Calculated properties

compound  symmetry  case  theory  remark  result  lab value
SnS  Pmn21  -  HSE06+D3  -  theoretical E<sub>gap</sub> 1.08 eV  SnS (Pnma): band gap 1.01 eV (powder, diffuse reflectance spectroscopy)
ScAlO3  C2/m  -  r2SCAN meta-GGA  -  density ρ 3.55 g/cm^3; energy relative to the most stable decomposition products 29 meV atom⁻¹; cohesive energy per atom 6.78 eV atom⁻¹  ScAlO3 (perovskite, Pnma): density 4.28 g/cm³
Au2TlPb3  P-4m2  -  PBEsol, harmonic  -  minimum PBEsol ω<sub>opt</sub> at Γ (< 0 if imaginary) 32 cm^-1; ω<sub>max</sub>(Γ) (PBEsol, no NAC) 105 cm^-1; lowest cell-doubling zone-boundary phonon frequency from PBEsol (imaginary frequencies given as negative) 17 cm^-1; most negative imaginary-mode wavenumber calculated with the PBEsol functional (0 if none) 0 cm^-1; PBEsol highest phonon frequency ω<sub>max</sub> 106 cm^-1; ⟨ω<sub>ph</sub>⟩ from PBEsol 64 cm^-1  -
K<sub>2</sub>ScTcO<sub>6</sub>  Fm-3m  -  r2SCAN meta-GGA  -  static ε<sub>r</sub> 73.2  -
Cs<sub>4</sub>SnSiP<sub>4</sub>  C2  -  DD-r2SCANH with spin-orbit coupling  -  bandgap difference (lowest direct − fundamental, DD-r2SCANH) 0.42 eV  -
AgAuBr<sub>2</sub>  C2/m  -  HSE06 with spin-orbit coupling  -  ΔE<sub>g</sub> (smallest vertical gap minus band gap, HSE06 with SOC) 0.42 eV; HSE06 band gap reduction due to spin-orbit coupling 0.04 eV  -
Ca2MgTl3  P4/mmm  wavelength: 300, thickness: 10  DFT (PBEsol)  -  CIE 1976 a,b chroma 16; fraction of incident solar radiation absorbed by a flat surface 24 %; luminous transmittance T<sub>lum</sub> at a film thickness of 10 nm 41 %; hyperbolic window width ΔE 0.00 eV  -
PbSnS<sub>2</sub>  R3m  -  r2SCAN+rVV10  -  net spin moment 0.00 μB/atom  -
Ba15Be4O12Te7  R-3m  -  HSE06 hybrid DFT  -  theoretical direct gap E<sub>g</sub>^dir 3.38 eV  -
BaPt<sub>2</sub>Sb<sub>2</sub>  P4/nmm  -  r2SCAN+rVV10  -  ΔE<sub>f</sub> -0.89 eV atom⁻¹  -
LaGe<sub>2</sub>O<sub>5</sub>F  Cm  -  HSE06 hybrid DFT  -  theoretical direct gap E<sub>g</sub>^dir 6.13 eV  -
KNa<sub>3</sub>(SO<sub>4</sub>)<sub>2</sub>  P-3m1  -  r2SCAN meta-GGA  -  high-frequency dielectric constant ε<sub>∞</sub> 2.27  -
Rb3Nb3O6(BO3)2  P31m  -  r2SCAN, of the electrons alone, at long wavelengths  -  n 2.023; birefringence Δn 0.070  -
SrIr<sub>2</sub>Ga<sub>2</sub>  I4/mmm  -  r2SCAN meta-GGA  -  volume per atom 19.1 Å^3/atom  -
SrLa2Sc2O7  I4/mmm  -  r2SCAN meta-GGA  -  volume per atom 14.2 Å^3/atom  -
Pb<sub>2</sub>SnF<sub>6</sub>  Aem2  -  r2SCAN+rVV10  -  ΔE<sub>f</sub> -2.54 eV atom⁻¹  -
CsPd<sub>2</sub>Se<sub>3</sub>  R-3m  -  r2SCAN+rVV10  -  phonon MFP at 50% of cumulative κ<sub>L</sub> at 300 K from the Boltzmann transport equation with r2SCAN 18.2 nm; isotopically pure average lattice thermal conductivity at 300 K (r2SCAN, BTE) 1.70 W/(m·K); relative weight of four-phonon processes in the scattering of heat-conducting phonons at 300 K (r2SCAN Boltzmann transport) 12 %; lattice thermal conductivity along the most conductive direction at 300 K (BTE, r2SCAN) 2.15 W/(m·K)  -
NaHoTi<sub>2</sub>O<sub>6</sub>  Pmn2<sub>1</sub>  -  r2SCAN meta-GGA  -  density ρ 5.79 g/cm^3; energy relative to the most stable decomposition products 28 meV atom⁻¹  -
RbCaBi  Pnma  -  r2SCAN meta-GGA  -  density ρ 4.64 g/cm^3; energy relative to the most stable decomposition products 32 meV atom⁻¹; cohesive energy per atom 2.56 eV atom⁻¹  -
SrIn2Cl4  I-42d  -  PBE0  -  E<sub>g</sub> (PBE0) 4.44 eV  -
orthorhombic InS  Pnnm  -  r2SCAN with independent particles and rev-vdW-DF2's gap, where absorption reaches 1 per μm  by direct transitions alone, 0.72 eV above the indirect gap  photon energy at α = 1 × 10⁴ cm⁻¹ 1.44 eV  -
LaAc<sub>3</sub>Ni<sub>2</sub>Pd<sub>2</sub>  Pmm2  -  isotropic Eliashberg theory in PBEsol  -  isotropic Eliashberg T<sub>c</sub> 0.5 K  -
ErNb<sub>3</sub>C<sub>4</sub>  R-3m  -  isotropic Eliashberg theory in PBEsol  -  isotropic Eliashberg T<sub>c</sub> 18.1 K  -
LiSrAs  Pnma  -  r2SCAN meta-GGA  -  m<sub>e</sub>* 0.50 m_e  -